Relaxed structures from a DFT study of Cd on Ta's site in SrBi2Ta2O9 (Cmc21)

They can include metastable forms and reference structures, such as a clean host or a free molecule. Learned potentials proposed many of the starting structures, and made any amorphous part.

A periodic cell (Bi16CdO72Sr8Ta15, charge +1), relaxed in r2SCAN with forces of up to 0.30 eV/Å left:
112
Lattice="0 0 -11.1166 0 11.1055 -5.5583 12.5713 -2.7764 0" pbc="T T T"
O 10.309 8.447 -15.558
O 1.74 8.464 -15.353
O 6.284 8.476 -15.069
O 12.561 3.926 -14.063
O 8.627 4.608 -14.095
O 3.961 7.363 -14.065
Ta 10.484 4.19 -13.978
Ta 2.112 6.923 -13.969
Sr 0.035 9.704 -13.94
Bi 5.06 4.071 -13.58
Bi 7.563 6.794 -13.465
Bi 4.946 9.53 -13.453
O 10.46 2.687 -12.753
O 2.223 5.374 -12.815
O 10.263 8.211 -12.743
O 1.67 2.628 -12.569
O 10.858 5.504 -12.585
O 1.667 8.15 -12.525
O 6.401 2.75 -12.385
O 6.274 5.481 -12.286
O 6.292 8.253 -12.275
O 3.981 3.455 -11.379
O 8.609 1.026 -11.344
O 0.049 4.417 -11.316
O 12.541 7.244 -11.325
Ta 2.12 9.711 -11.258
Ta 10.448 1.389 -11.195
Ta 2.098 4.072 -11.227
Sr 12.543 4.142 -11.186
O 8.604 6.51 -11.241
Ta 10.483 6.956 -11.204
O 3.978 9.237 -11.229
Sr 12.563 -1.334 -11.109
Bi 5.312 1.655 -10.949
Bi 7.629 4.457 -10.678
Bi 4.999 7.148 -10.729
Bi 7.57 -1.166 -10.613
O 2.366 0.274 -10.362
O 2.269 5.672 -10.051
O 10.426 2.896 -9.981
O 10.424 8.434 -9.952
O 3.705 0.519 -9.919
O 10.839 0.097 -9.804
O 1.704 2.962 -9.793
O 10.886 5.623 -9.821
O 1.645 8.398 -9.801
O 6.254 0.234 -9.573
O 6.225 2.92 -9.535
O 6.312 8.412 -9.531
O 6.275 5.652 -9.444
O 8.549 -0.941 -8.593
O 0.006 6.612 -8.576
O 12.379 -1.71 -8.513
O 8.649 4.589 -8.528
Ta 2.075 6.898 -8.534
Sr 12.551 6.989 -8.457
O 3.924 7.397 -8.495
Ta 10.458 -1.394 -8.403
Ta 10.499 4.188 -8.422
Cd 2.135 1.407 -8.342
Sr 0.007 4.108 -8.341
Bi 4.959 9.489 -7.98
Bi 7.568 1.258 -7.879
Bi 5.107 4.191 -7.904
Bi 7.574 6.878 -7.944
O 2.304 -0.434 -7.315
O 10.432 2.687 -7.188
O 2.116 5.484 -7.192
O 10.477 8.213 -7.199
O 1.572 8.21 -7.069
O 10.792 -0.073 -7.007
O 10.952 5.498 -7.038
O 1.633 2.825 -6.865
O 6.249 -0.068 -6.752
O 6.243 2.714 -6.788
O 6.305 8.287 -6.763
O 6.304 5.533 -6.736
O 3.912 9.206 -5.87
O 8.574 1.039 -5.761
O 8.638 6.533 -5.771
Ta 2.052 9.555 -5.801
O 4.016 3.893 -5.66
Ta 10.462 1.407 -5.631
Sr 0 1.453 -5.596
O 12.484 1.655 -5.649
Sr 12.556 4.114 -5.592
Ta 2.159 4.165 -5.639
Ta 10.474 6.952 -5.641
O 0.058 10.069 -5.635
Bi 7.524 -1.207 -5.209
Bi 5.032 7.167 -5.156
Bi 5.034 1.61 -5.121
Bi 7.615 4.388 -5.117
O 2.119 0.161 -4.517
O 10.362 2.914 -4.404
O 2.063 5.745 -4.434
O 10.894 5.636 -4.263
O 10.791 0.084 -4.227
O 1.741 2.915 -4.179
O 6.283 0.102 -3.986
O 6.339 2.888 -3.958
O 6.295 5.664 -3.938
O 12.557 -1.606 -2.994
O 3.964 1.774 -2.965
Ta 10.465 -1.362 -2.852
O 8.594 -0.997 -2.896
Ta 2.108 1.387 -2.9
Sr 0.005 4.161 -2.843
Bi 7.605 1.168 -2.471
O 2.128 -0.216 -1.794
O 10.876 -0.068 -1.454
O 6.128 0.094 -1.178

A periodic cell (Bi16CdO72Sr8Ta15, atomic moments summing to 0.9 μB), relaxed in r2SCAN with forces of up to 0.29 eV/Å left:
112
Lattice="0 0 -11.1166 0 11.1055 -5.5583 12.5713 -2.7764 0" pbc="T T T"
O 10.314 8.483 -15.579
O 1.752 8.451 -15.38
O 6.356 8.454 -15.068
O 12.537 3.957 -14.12
O 8.636 4.607 -14.094
Ta 10.506 4.195 -13.997
Ta 2.123 6.963 -14.007
O 3.976 7.358 -14.029
Sr 0.084 9.723 -13.973
Bi 7.575 6.784 -13.562
Bi 5 9.486 -13.47
Bi 5.061 3.974 -13.448
O 10.428 2.666 -12.815
O 2.079 5.431 -12.85
O 10.239 8.2 -12.772
O 1.707 2.671 -12.6
O 10.886 5.496 -12.6
O 1.662 8.188 -12.554
O 6.258 2.545 -12.285
O 6.362 5.442 -12.322
O 6.321 8.222 -12.31
O 8.664 0.953 -11.413
O 3.978 3.844 -11.441
O 12.545 1.671 -11.35
O 12.535 7.248 -11.345
O 4.011 9.215 -11.262
Ta 2.177 9.715 -11.266
Bi 4.947 1.077 -11.25
Ta 10.515 1.396 -11.213
Ta 2.144 4.166 -11.245
O 8.652 6.41 -11.209
Sr 0.017 6.932 -11.187
Ta 10.556 6.96 -11.22
Sr 0.073 1.423 -11.112
Bi 5.06 7.059 -10.754
Bi 7.658 -1.179 -10.709
Bi 7.692 4.539 -10.721
O 2.202 0.147 -10.228
O 2.166 5.733 -10.063
O 10.408 2.927 -10.035
O 10.428 8.456 -10.015
O 1.695 2.998 -9.861
O 10.863 0.106 -9.811
O 6.273 0.161 -9.764
O 10.935 5.639 -9.824
O 1.655 8.422 -9.805
O 6.362 8.37 -9.571
O 6.293 5.574 -9.475
O 5.197 2.532 -9.408
O 8.571 -0.838 -8.575
O 8.666 4.607 -8.557
O 3.979 7.327 -8.559
O 12.387 -1.706 -8.501
Cd 2.206 1.407 -8.46
O 4.502 1.819 -8.503
O 0.006 6.639 -8.544
Ta 2.093 6.976 -8.487
Ta 10.491 -1.389 -8.413
Sr 0.054 4.129 -8.389
Ta 10.521 4.191 -8.442
Sr 0.023 9.752 -8.411
Bi 5.029 9.437 -8.067
Bi 7.618 1.165 -7.899
Bi 7.649 6.824 -7.925
Bi 4.979 4.28 -7.667
O 2.27 -0.367 -7.264
O 10.433 2.654 -7.259
O 10.453 8.214 -7.258
O 2.162 5.478 -7.225
O 1.675 8.243 -7.071
O 10.858 -0.078 -7.019
O 10.91 5.477 -7.045
O 1.683 2.82 -6.911
O 6.266 -0.054 -6.79
O 6.325 8.247 -6.793
O 6.342 2.84 -6.744
O 6.316 5.604 -6.667
O 8.619 1.014 -5.881
O 4.011 9.407 -5.871
O 8.654 6.56 -5.828
Sr 0.061 1.435 -5.654
Ta 10.507 1.421 -5.671
O 12.527 1.708 -5.713
O 4.014 3.968 -5.651
Ta 2.113 4.179 -5.666
Ta 10.509 6.976 -5.66
O 12.555 7.226 -5.741
Ta 2.137 9.723 -5.699
Sr 0.029 6.981 -5.625
Bi 7.588 -1.233 -5.185
Bi 5.131 1.603 -5.167
Bi 5.101 7.17 -5.166
Bi 7.63 4.354 -5.122
O 2.146 0.152 -4.511
O 10.36 2.932 -4.464
O 2.06 5.755 -4.45
O 10.853 0.117 -4.269
O 10.867 5.67 -4.267
O 1.739 2.921 -4.212
O 6.329 0.101 -4.053
O 6.401 2.863 -3.953
O 6.338 5.709 -3.98
O 8.646 -0.976 -3.029
O 0.001 1.161 -3.042
Ta 10.515 -1.355 -2.884
Ta 2.12 1.406 -2.912
O 3.988 1.747 -2.945
Sr 0.025 4.195 -2.845
Bi 7.649 1.213 -2.435
O 2.105 -0.16 -1.783
O 10.915 -0.089 -1.484
O 6.325 -0.142 -1.348

A periodic cell (Bi16CdO72Sr8Ta15, charge -1), relaxed in r2SCAN with forces of up to 0.20 eV/Å left:
112
Lattice="0 0 -11.1166 0 11.1055 -5.5583 12.5713 -2.7764 0" pbc="T T T"
O 10.313 8.474 -15.603
O 1.688 8.435 -15.397
O 6.356 8.395 -15.11
O 12.511 3.956 -14.106
O 8.615 4.61 -14.142
Ta 2.104 6.977 -14.058
O 3.954 7.268 -14.145
Ta 10.475 4.192 -14.008
Sr 0.031 9.739 -13.995
Bi 5.053 4.025 -13.578
Bi 7.528 6.805 -13.542
Bi 4.99 9.599 -13.455
O 2.06 5.461 -12.853
O 10.376 2.666 -12.83
O 10.312 8.194 -12.79
O 1.703 2.695 -12.601
O 10.852 5.496 -12.597
O 1.697 8.241 -12.595
O 6.321 2.682 -12.367
O 6.296 5.459 -12.34
O 6.325 8.235 -12.28
O 8.62 1.014 -11.359
O 12.521 1.7 -11.398
O 3.969 3.832 -11.418
O 0.06 10.033 -11.411
Ta 2.135 4.219 -11.28
Ta 10.484 1.398 -11.231
O 8.622 6.531 -11.218
Sr 0.001 6.941 -11.209
Ta 10.45 6.942 -11.23
O 3.959 9.241 -11.243
Ta 2.098 9.663 -11.159
Sr 0.054 1.434 -11.12
Bi 5.127 1.521 -10.957
Bi 5.025 7.132 -10.758
Bi 7.581 -1.194 -10.672
Bi 7.544 4.348 -10.728
O 2.21 0.128 -10.189
O 2.169 5.777 -10.082
O 10.421 2.929 -10.046
O 10.486 8.456 -10.019
O 1.62 3.072 -9.896
O 10.843 0.115 -9.82
O 10.94 5.65 -9.838
O 1.638 8.426 -9.78
O 6.221 0.121 -9.558
O 6.221 2.861 -9.578
O 6.248 5.604 -9.499
O 6.326 8.393 -9.549
O 8.571 -0.952 -8.598
Cd 2.2 1.544 -8.553
O 12.565 3.859 -8.55
O 8.639 4.57 -8.594
O 3.944 7.358 -8.551
O 12.398 -1.692 -8.542
Ta 10.492 4.183 -8.463
Ta 10.474 -1.385 -8.433
Sr 12.569 1.358 -8.365
Ta 2.095 6.934 -8.44
Sr 12.553 6.98 -8.38
Bi 7.568 1.206 -7.961
Bi 5.121 4.123 -7.989
Bi 7.594 6.803 -7.969
Bi 5.038 9.514 -7.993
O 2.398 -0.302 -7.269
O 3.701 0.463 -7.298
O 10.404 2.657 -7.26
O 10.425 8.193 -7.27
O 2.158 5.456 -7.22
O 10.877 5.469 -7.06
O 1.642 8.237 -7.071
O 10.805 -0.081 -7.025
O 1.612 2.821 -6.928
O 6.311 -0.108 -6.766
O 6.235 2.651 -6.834
O 6.304 5.463 -6.797
O 6.33 8.244 -6.796
O 8.589 1.031 -5.783
O 8.621 6.531 -5.825
O 12.54 7.233 -5.76
O 3.968 9.282 -5.824
Ta 10.459 1.414 -5.665
O 12.487 1.689 -5.71
O 3.991 3.828 -5.676
Ta 2.142 4.134 -5.674
Ta 10.473 6.966 -5.673
Ta 2.126 9.732 -5.705
Sr 0.024 1.433 -5.644
Sr 12.569 4.179 -5.63
Bi 7.561 -1.229 -5.196
Bi 5.043 1.57 -5.184
Bi 5.045 7.155 -5.18
Bi 7.614 4.349 -5.125
O 2.151 0.155 -4.502
O 10.357 2.946 -4.47
O 2.032 5.714 -4.463
O 10.827 0.103 -4.257
O 10.86 5.672 -4.273
O 1.704 2.889 -4.221
O 6.293 0.059 -3.992
O 6.367 2.876 -3.973
O 6.301 5.662 -3.998
O 8.623 -1.015 -2.969
O -0.001 1.157 -2.99
Ta 10.487 -1.361 -2.886
Ta 2.111 1.42 -2.893
O 3.961 1.788 -2.941
Sr 0.005 4.197 -2.87
Bi 7.585 1.186 -2.443
O 2.122 -0.169 -1.771
O 10.877 -0.09 -1.478
O 6.231 -0.021 -1.203

A periodic cell (Bi16CdO72Sr8Ta15, charge -1), relaxed in r2SCAN with forces of up to 0.31 eV/Å left:
112
Lattice="0 0 -11.1166 0 11.1055 -5.5583 12.5713 -2.7764 0" pbc="T T T"
O 10.313 8.481 -15.592
O 1.729 8.439 -15.392
O 6.347 8.406 -15.09
O 12.543 3.947 -14.117
O 8.633 4.603 -14.058
O 3.966 7.351 -14.063
Ta 10.489 4.197 -14.003
Ta 2.11 6.96 -14.021
Sr 0.098 9.757 -13.979
Bi 7.566 6.776 -13.587
Bi 5.05 3.977 -13.459
Bi 5.016 9.49 -13.507
O 2.085 5.43 -12.853
O 10.426 2.666 -12.816
O 10.239 8.197 -12.778
O 1.686 2.675 -12.607
O 10.898 5.497 -12.604
O 1.672 8.2 -12.569
O 6.287 2.6 -12.267
O 6.34 5.46 -12.333
O 6.323 8.222 -12.327
O 8.651 0.954 -11.376
O 12.545 1.678 -11.356
O 3.961 3.795 -11.445
O 12.532 7.248 -11.341
O 4.004 9.238 -11.277
Ta 2.169 9.724 -11.273
Ta 10.506 1.395 -11.22
Ta 2.132 4.169 -11.247
O 8.646 6.406 -11.235
Sr 0.017 6.939 -11.196
Ta 10.543 6.957 -11.231
Bi 4.994 1.266 -11.059
Sr 0.08 1.42 -11.085
Bi 7.673 4.536 -10.75
Bi 7.654 -1.22 -10.712
Bi 5.036 7.112 -10.739
O 2.19 0.124 -10.195
O 2.177 5.735 -10.07
O 10.407 2.927 -10.041
O 10.417 8.452 -10.018
O 1.681 2.993 -9.87
O 10.864 0.112 -9.815
O 10.922 5.638 -9.828
O 1.648 8.419 -9.816
O 6.262 0.051 -9.696
O 6.347 8.404 -9.569
O 6.286 5.597 -9.506
O 5.667 2.564 -9.343
O 8.568 -0.864 -8.596
O 8.656 4.602 -8.564
O -0.001 6.632 -8.558
O 3.966 7.351 -8.56
O 12.373 -1.687 -8.504
Cd 2.394 1.452 -8.472
Ta 10.514 4.184 -8.451
Ta 2.095 6.979 -8.49
Ta 10.477 -1.383 -8.42
O 4.665 1.827 -8.443
Sr 0.053 4.113 -8.382
Sr 0.021 9.753 -8.419
Bi 7.494 1.172 -7.973
Bi 5.028 9.487 -8.014
Bi 7.615 6.811 -7.931
Bi 4.982 4.166 -7.755
O 10.436 2.659 -7.254
O 10.458 8.21 -7.267
O 2.236 -0.321 -7.246
O 2.161 5.481 -7.23
O 10.904 5.475 -7.054
O 1.655 8.246 -7.08
O 10.838 -0.077 -7.018
O 1.688 2.818 -6.933
O 6.255 -0.086 -6.763
O 6.318 8.249 -6.788
O 6.386 2.857 -6.657
O 6.31 5.56 -6.702
O 3.991 9.355 -5.856
O 8.603 1.021 -5.846
O 8.648 6.569 -5.841
Sr 0.07 1.436 -5.684
Ta 10.465 1.414 -5.677
O 12.528 1.694 -5.716
O 4.005 3.915 -5.676
Ta 2.109 4.171 -5.68
Ta 10.503 6.974 -5.668
O 12.551 7.228 -5.748
Ta 2.131 9.723 -5.702
Sr 0.018 6.965 -5.627
Bi 7.584 -1.204 -5.189
Bi 5.122 1.61 -5.157
Bi 7.603 4.329 -5.162
Bi 5.076 7.13 -5.195
O 2.146 0.146 -4.493
O 10.369 2.933 -4.464
O 2.071 5.743 -4.458
O 10.846 0.11 -4.271
O 10.861 5.669 -4.271
O 1.733 2.91 -4.224
O 6.319 0.107 -4.021
O 6.314 5.676 -3.993
O 6.385 2.868 -3.925
O 12.57 -1.62 -3.049
O 8.64 -0.979 -3.001
O 3.974 1.77 -2.956
Ta 10.509 -1.354 -2.891
Ta 2.11 1.41 -2.911
Sr 0.013 4.192 -2.861
Bi 7.626 1.218 -2.412
O 2.11 -0.155 -1.769
O 10.909 -0.089 -1.483
O 6.285 -0.09 -1.274

A periodic cell (Bi36CdO162Sr18Ta35, charge -3), relaxed in r2SCAN with forces of up to 0.15 eV/Å left:
252
Lattice="12.5713 8.3291 0 12.5713 -8.3291 0 0 0 -16.6749" pbc="T T T"
Sr 12.636 -6.935 -16.66
Bi 7.535 -1.232 -16.319
Bi 17.62 -1.225 -16.302
Bi 17.586 4.343 -16.311
Bi 7.578 4.357 -16.343
Bi 20.15 1.582 -16.247
Bi 4.995 1.583 -16.142
O 2.173 0.093 -15.738
O 14.698 -2.608 -15.581
O 22.882 0.105 -15.56
O 10.431 -2.667 -15.547
O 10.434 2.867 -15.527
O 14.682 2.872 -15.55
O 10.845 -5.462 -15.381
O 14.188 -5.341 -15.436
O 10.871 0.068 -15.391
O 14.246 0.089 -15.384
O 10.869 5.627 -15.39
O 14.266 5.611 -15.385
O 6.268 -2.667 -15.113
O 18.902 -2.642 -15.143
O 6.293 0.069 -15.105
O 18.863 0.11 -15.102
O 6.414 2.914 -15.128
O 18.829 2.885 -15.103
O 12.376 -7.254 -14.099
O 12.559 -1.647 -14.091
O 8.625 -0.991 -14.098
O 16.51 -0.978 -14.1
O 21.14 1.834 -14.14
O 12.561 3.911 -14.099
O 8.631 4.577 -14.098
O 16.51 4.556 -14.095
Ta 10.47 -1.383 -14.01
Ta 14.668 -1.376 -14.016
Cd 2.249 1.422 -13.974
Sr 12.563 1.398 -13.98
Ta 23.042 1.379 -13.983
O 4.366 1.83 -14.034
Ta 10.472 4.191 -14.009
Ta 14.664 4.174 -14.001
Sr 12.636 6.964 -13.951
Sr 12.572 -4.191 -13.947
Bi 7.559 -4.368 -13.518
Bi 17.607 -4.43 -13.549
Bi 5.016 -1.565 -13.505
Bi 20.128 -1.57 -13.511
Bi 7.546 1.196 -13.52
Bi 17.594 1.214 -13.53
O 10.424 -2.867 -12.753
O 2.113 -0.354 -12.756
O 14.688 2.633 -12.792
O 14.68 -2.834 -12.738
O 22.898 -0.105 -12.732
O 10.439 2.696 -12.746
O 10.825 -5.615 -12.586
O 10.875 -0.059 -12.616
O 14.239 -0.063 -12.613
O 10.876 5.493 -12.608
O 14.094 -5.5 -12.48
O 14.256 5.372 -12.54
O 6.293 -2.865 -12.316
O 18.866 -2.837 -12.29
O 6.275 -0.095 -12.314
O 18.864 -0.083 -12.328
O 6.38 2.727 -12.274
O 18.837 2.682 -12.325
O 8.595 -4.554 -11.316
O 16.525 -4.566 -11.33
O 21.187 -1.803 -11.286
O 8.621 0.98 -11.332
O 16.51 0.994 -11.328
O 12.553 1.639 -11.302
O 12.53 7.171 -11.274
Sr 12.586 -6.958 -11.216
Ta 10.462 -4.165 -11.214
Ta 14.673 -4.208 -11.248
O 12.494 -3.85 -11.21
O 3.976 -1.837 -11.244
Ta 2.126 -1.409 -11.237
Sr 12.571 -1.387 -11.194
Ta 10.464 1.376 -11.232
Ta 14.667 1.372 -11.242
Sr 12.542 4.152 -11.173
Ta 10.466 6.926 -11.218
Bi 17.613 -1.236 -10.773
Bi 5.051 1.57 -10.769
Bi 7.538 4.348 -10.768
Bi 7.541 -1.228 -10.738
Bi 20.11 1.571 -10.748
Bi 17.589 4.35 -10.749
O 10.349 -2.668 -9.962
O 14.648 -2.656 -9.966
O 2.108 0.086 -9.973
O 23.005 0.084 -9.96
O 10.419 2.857 -9.963
O 14.677 2.864 -9.988
O 10.849 -5.493 -9.821
O 14.27 -5.463 -9.778
O 10.858 0.061 -9.833
O 14.251 0.072 -9.83
O 10.844 5.595 -9.817
O 14.2 5.577 -9.8
O 6.267 0.084 -9.554
O 18.867 0.077 -9.558
O 6.306 -2.703 -9.536
O 18.823 -2.701 -9.536
O 6.3 2.861 -9.539
O 18.837 2.853 -9.538
O 3.948 1.758 -8.551
O 12.56 -7.19 -8.529
Ta 10.465 -6.929 -8.45
Ta 14.671 -6.929 -8.46
O 12.533 -1.632 -8.521
Ta 14.668 -1.389 -8.473
O 8.599 -0.977 -8.53
O 16.511 -1 -8.539
O 21.184 1.767 -8.535
O 12.54 3.885 -8.5
Ta 14.654 4.185 -8.466
O 8.602 4.55 -8.492
O 16.507 4.542 -8.547
Sr 12.569 -4.151 -8.431
Ta 10.451 -1.377 -8.448
Sr 12.556 1.387 -8.419
Ta 10.448 4.171 -8.437
Sr 12.562 6.946 -8.43
Bi 7.532 -4.351 -7.971
Bi 17.598 -4.347 -7.978
Bi 5.02 -1.571 -7.97
Bi 20.104 -1.581 -7.971
Bi 7.528 1.209 -7.968
Bi 17.596 1.197 -7.975
O 10.43 -2.868 -7.192
O 14.668 -2.871 -7.2
O 2.104 -0.113 -7.218
O 23.019 -0.09 -7.19
O 10.419 2.678 -7.184
O 14.665 2.669 -7.21
O 10.87 -5.617 -7.051
O 14.238 -0.068 -7.06
O 14.263 -5.635 -7.036
O 10.849 -0.06 -7.05
O 10.868 5.49 -7.049
O 14.253 5.474 -7.045
O 6.289 -2.878 -6.774
O 18.827 -2.872 -6.771
O 6.253 -0.095 -6.778
O 18.865 -0.098 -6.775
O 6.29 2.686 -6.77
O 18.834 2.677 -6.768
O 8.617 -4.562 -5.768
O 16.511 -4.543 -5.775
O 12.558 -3.917 -5.757
O 3.94 -1.78 -5.78
O 21.186 -1.769 -5.773
O 8.599 0.994 -5.767
O 16.505 0.997 -5.784
O 12.544 1.636 -5.75
O 12.562 7.185 -5.75
Ta 10.465 -4.18 -5.671
Ta 14.664 -4.18 -5.675
Sr 12.558 -1.396 -5.655
Ta 10.45 1.374 -5.667
Ta 14.655 1.371 -5.695
Sr 12.56 4.148 -5.653
Ta 10.462 6.931 -5.671
Ta 14.663 6.932 -5.682
Sr 12.569 -6.952 -5.645
Bi 7.531 -1.207 -5.182
Bi 17.591 -1.216 -5.185
Bi 5.011 1.563 -5.187
Bi 20.109 1.563 -5.186
Bi 7.524 4.332 -5.188
Bi 17.597 4.335 -5.179
O 2.113 0.122 -4.475
O 10.445 -2.687 -4.425
O 14.673 -2.673 -4.438
O 23.025 0.09 -4.418
O 10.42 2.859 -4.411
O 14.667 2.863 -4.437
O 10.876 -5.488 -4.272
O 14.257 -5.479 -4.273
O 10.86 0.059 -4.279
O 14.241 0.065 -4.288
O 10.864 5.611 -4.278
O 14.258 5.62 -4.28
O 6.293 -2.687 -3.994
O 18.833 -2.684 -3.999
O 6.256 0.099 -4.001
O 18.86 0.098 -3.999
O 6.289 2.866 -4.002
O 18.84 2.864 -3.994
O 12.572 -7.189 -2.987
O 12.55 -1.63 -2.98
O 8.611 -1.01 -3.021
O 16.507 -0.995 -3.013
O 3.944 1.76 -3.016
O 21.202 1.772 -2.999
O 12.547 3.891 -3.002
O 16.506 4.534 -3.003
O 8.612 4.554 -2.999
Ta 10.482 -6.928 -2.883
Sr 12.577 -4.152 -2.859
Ta 10.457 -1.384 -2.895
Ta 14.659 -1.374 -2.905
Ta 2.094 1.386 -2.895
Sr 12.557 1.39 -2.878
Ta 10.465 4.179 -2.891
Ta 14.655 4.172 -2.902
Sr 12.562 6.945 -2.864
Bi 7.552 -4.354 -2.387
Bi 17.594 -4.36 -2.377
Bi 5.021 -1.565 -2.397
Bi 20.114 -1.556 -2.414
Bi 7.517 1.221 -2.39
Bi 17.603 1.218 -2.395
O 2.116 -0.176 -1.755
O 10.406 -2.871 -1.657
O 14.665 -2.862 -1.685
O 23.025 -0.108 -1.662
O 14.674 2.668 -1.658
O 10.432 2.686 -1.633
O 10.886 -5.632 -1.484
O 14.291 -5.63 -1.499
O 10.859 -0.065 -1.498
O 14.253 -0.062 -1.502
O 14.205 5.444 -1.52
O 10.873 5.477 -1.499
O 6.301 -2.887 -1.21
O 18.838 -2.863 -1.222
O 6.295 -0.14 -1.23
O 18.858 -0.11 -1.221
O 6.325 2.705 -1.219
O 18.839 2.682 -1.212
O 12.535 -3.868 -0.252
O 3.952 -1.838 -0.267
O 21.198 -1.776 -0.278
O 8.623 -4.552 -0.237
O 16.542 -4.514 -0.193
O 8.617 0.992 -0.215
O 16.509 1.009 -0.222
O 12.554 1.639 -0.201
O 12.544 7.194 -0.192
Ta 10.487 -4.177 -0.109
Ta 14.683 -4.164 -0.106
Sr 12.57 -1.385 -0.089
Ta 23.043 -1.376 -0.108
Ta 10.462 1.377 -0.114
Ta 14.664 1.379 -0.118
Sr 12.56 4.159 -0.082
Ta 14.679 6.927 -0.128
